First-principles data

## ErSeI (space group Pmmn, orthorhombic)
rVV10 results
remark: not the ground state
volume per atom: 34.6 Å³/atom

## Zn$_2$Ir$_2$La (space group I4/mmm, tetragonal), shear strain of +3.6% between the [100] and [001] directions
PBEsol+SOC results
N(E) within ~0.2 eV of E$_F$: 0.505 states/eV per atom

## Cd$_3$N$_2$ (cadmium nitride) (space group C2/m, monoclinic)
r2SCAN results
formation enthalpy: 0.48 eV/atom
measured: Cd3N2 (Ia-3): formation enthalpy 0.345 eV/atom (298 K)

## ordered In$_{0.75}$Al$_{0.25}$P$_{0.75}$As$_{0.25}$ (space group Cm, monoclinic), +1.2% biaxial strain parallel to (010)
r²SCAN+D3(BJ) results
direction-averaged hole mass m$_h$ (harmonic mean): 0.204 mₑ

## 2H β-CuCNS, shear strain of +3.38% between the [0001] and [11$\bar{2}$0] directions
HSE06 results
theoretical E$_g$^dir: 3.558 eV
direction-averaged hole mass m$_h$ (harmonic mean): 0.760 mₑ
energy relative to the unstrained structure: 0.590 meV atom⁻¹
shear stress component: 0.305 GPa
measured: CuCNS (rhombohedral beta-CuCNS, R3m): smallest direct gap 3.84 eV (film, UV-vis absorption)

## Ir$_5$CoSi$_3$ (space group I$\bar{4}$m2, tetragonal)
PBEsol+SOC results
remark: doubtful
highest spin magnetic moment among all atomic sites: 0.235 μB

## LiRu$_2$Nb (space group Fm$\bar{3}$m, cubic)
PBEsol results
volume per atom: 13.8 Å³/atom

## Zn$_5$MgSe$_2$Te$_4$ (space group P3m1, trigonal), +2.25% [1$\bar{1}$00] uniaxial strain
PBEsol results
energy relative to the unstrained structure: 2.396 meV atom⁻¹
uniaxial stress (tension positive): 1.340 GPa

## Ni3Mg (space group I4/mmm), on the lattice of Pd3Mg
LDA results
average Fermi velocity: 1.573 10⁵ m/s
spin polarization near E$_F$: -65.56 %
highest spin magnetic moment among all atomic sites: 0.483 μB

## Y4Ag4Se3STe4 (space group Pm), +1.8% shear strain between [001] and [010]
HSE06 results
theoretical E$_g$^dir: 2.318 eV
direction-averaged hole mass m$_h$ (harmonic mean): 0.705 mₑ
energy relative to the unstrained structure: 0.626 meV atom⁻¹
shear stress component: 0.413 GPa

## SnAg$_2$SSe$_2$ (space group Cmc2$_1$, orthorhombic), shear strain of +1.12% between the [010] and [100] directions
SOGGA results
energy relative to the unstrained structure: 0.119 meV atom⁻¹
shear stress component: 0.134 GPa

## InAl4As4Sb (space group I-4m2), at 8 GPa
HSE06 results
theoretical E$_g$^dir: 1.688 eV
median energy of optical excitations: 5.114 eV

## CoCs$_2$H$_4$ (space group I4/mmm, tetragonal)
r2SCAN results
remark: doubtful: it includes the strain energy of another functional's geometry
formation enthalpy: -0.13 eV/atom

## ordered Zr$_{0.75}$Hf$_{0.25}$Sb$_{0.5}$As$_{0.5}$ (space group P$\bar{6}$m2, hexagonal)
rMS-RPBEl results
N(E) within ~0.4 eV of E$_F$: 0.298 states/eV per atom

## NiAs-type titanium monotelluride, under 1.5 GPa
optB86b-vdW results
volume per atom: 20.6 Å³/atom
measured: TiTe (P63/mmc) at ambient pressure: volume 20.34 Å³/atom (diffraction)

## TaMo7 (space group P4/mmm), -2.4% uniaxial strain along [110], other dimensions held
BLYP results
theoretical electronic band gap: 0.00 eV